DFT results

Experiment gives BiPbO2Cl (Cmcm) a volume of 19.49 Å³/atom (diffraction). Within PBEsol, perite BiPbO2Cl is found to have a cell volume per atom of 19 Å³ per atom. Measurements on Ta4Na2O11 (R-3c) find a volume of 11.99 Å³/atom (diffraction). Within r2SCAN0, natrotantite (Ta4Na2O11) is found to have a cell volume per atom of 12 Å³ per atom. In the lab, Zn2SiO4 (R-3) shows a volume of 12.52 Å³/atom (diffraction). willemite (Zn2SiO4) was studied in PBEsol, where its cell volume per atom equals 12 Å³ per atom. CrB-type ScSi was studied in BEEF-vdW, where its cell volume per atom equals 18 Å³ per atom. When Ba6SbB3S12 (P21/c) is measured, the volume is 25.59 Å³/atom (293 K, diffraction). Within r2SCANh, Ba6SbB3S12 in P21/c is found to have a cell volume per atom of 26 Å³ per atom. tetragonal Be12Ti was studied in PBEsol, at 300 K with vibrations, on the crystal relaxed again in that, where its cell volume per atom equals 9 Å³ per atom. As measured, PbTlI3 (Cmcm) has a volume of 40.81 Å³/atom (diffraction). Within HSE06+D3, PbTlI3 in Cmcm, orthorhombic is found to have a cell volume per atom of 39 Å³ per atom. When TaSi2 (P6422) is measured, the volume is 14.47 Å³/atom (diffraction). Within r2SCANh, C40 TaSi2 in P6422, hexagonal is found to have a cell volume per atom of 14 Å³ per atom.